{"formula": "Ti2VMo2", "sg": "R-3m", "xc": "r2SCAN+SOC", "volume per atom [A^3/atom]": 15.4}
{"formula": "tetragonal scheelite BiVO4", "xc": "PBEsol", "volume per atom [A^3/atom]": 12.6, "observed": "BiVO4 (Pbcn): volume = 13.51 Å³/atom (diffraction)"}
{"formula": "NaAlSiO4", "sg": "No. 82", "xc": "SCAN+rVV10", "volume per atom [A^3/atom]": 13.0, "observed": "NaAlSiO4 (P32): volume = 13.44 Å³/atom (300 K, diffraction)"}
{"formula": "Mn3ZnC", "sg": "Pm-3m", "case": "-1.2% biaxial strain in the (110) plane", "xc": "MACE-MPA-0 (machine-learned potential)", "volume per atom [A^3/atom]": 11.4}
{"formula": "tetragonal GeP", "sg": "I4mm", "xc": "PBEsol", "volume per atom [A^3/atom]": 17.5, "observed": "GeP (C2/m): volume = 20.75 Å³/atom (90 K, diffraction)"}
{"formula": "AlGaTe5", "sg": "No. 82", "xc": "r2SCAN+D4", "volume per atom [A^3/atom]": 31.9}
{"formula": "TbFe2B2", "sg": "No. 139", "xc": "MACE-MPA-0 (machine-learned potential)", "volume per atom [A^3/atom]": 12.4}
{"formula": "WRu", "sg": "No. 221", "xc": "MACE-MPA-0 (machine-learned potential)", "volume per atom [A^3/atom]": 15.0}
{"formula": "BaSrMgWO6", "sg": "F-43m", "case": "at 2.5 GPa", "xc": "MS1", "volume per atom [A^3/atom]": 12.8}
{"formula": "Zr2InAl", "sg": "No. 123", "xc": "LDA", "volume per atom [A^3/atom]": 19.4}
{"formula": "Ta2O5", "sg": "No. 12", "case": "under 6 GPa", "xc": "LDA", "volume per atom [A^3/atom]": 12.9, "observed": "Ta2O5 (Pmmm) at ambient pressure: volume = 12.73 Å³/atom (diffraction)"}
{"formula": "In3As2N", "sg": "No. 119", "xc": "PBEsol", "volume per atom [A^3/atom]": 23.3}